Simulation summary

r2SCAN+rVV10 run on Sr₂Pb₃F₁₀ (space group R-3m, no. 166) finished: volume = 16.6 Å³/atom
r2SCAN+rVV10 run on BaMn₂Si₂ (space group I4/mmm, no. 139) finished: volume = 20.4 Å³/atom
hybrid DFT (HSE06) run on RbNbB₂O₆ (space group Pmn2₁, no. 31) finished: volume = 14.3 Å³/atom; vs experiment: RbNbB2O6 (Pc): volume 13.71 Å³/atom (diffraction)
DFT (r2SCAN) run on LiCr₂O₄ (space group Imma, no. 74) finished: volume = 8.8 Å³/atom
DFT (r2SCAN) run on Ta₂WC₂ (space group I4/mmm, no. 139) finished: volume = 12.3 Å³/atom
DFT (r2SCAN) run on C16 Zr₂Fe, no spin finished: volume = 18.6 Å³/atom; vs experiment: Zr2Fe (I4/mcm): volume 19.01 Å³/atom (diffraction)
hybrid DFT (HSE06) run on lithium indium diphosphate (LiInP₂O₇) (space group P2₁, no. 4) finished: volume = 12.8 Å³/atom
r2SCAN+U run on Cs3Co2O5Br (space group P3m1) finished: volume = 23.3 Å³/atom
DFT (r2SCAN) run on La2PtCuSn4 (space group I-42m) finished: volume = 24.8 Å³/atom
r2SCAN+U+rVV10 run on BeWCl₅ (space group C2/m, no. 12) finished: volume = 25.6 Å³/atom
r2SCAN+U run on RbLaV₂O₆ (space group P4/mmm, no. 123) finished: volume = 15.2 Å³/atom
DFT (r2SCAN) run on Sr3Cr2W2O12 (space group R3m) finished: volume = 12.3 Å³/atom
DFT (r2SCAN) run on LiCa₂RhN₂ (space group Pmmm, no. 47) finished: volume = 16.2 Å³/atom
DFT (r2SCAN) run on ScRh2Al3 (space group P6/mmm) finished: volume = 16.3 Å³/atom
r2SCAN+D4 run on Pt5C2O2Cl10 (space group P1) finished: volume = 23.2 Å³/atom
DFT (r2SCAN) run on LaNiSn2 (space group Cmcm) finished: volume = 23.6 Å³/atom